Calculated properties

1. MnO2 (space group Pnnm), +0.5% biaxial strain in the (001) plane: PET-OMat-S (machine-learned potential) average volume per atom 10 Å³/atom [measured: unstrained MnO2 (P42/mnm): volume = 9.24 Å³/atom (diffraction)]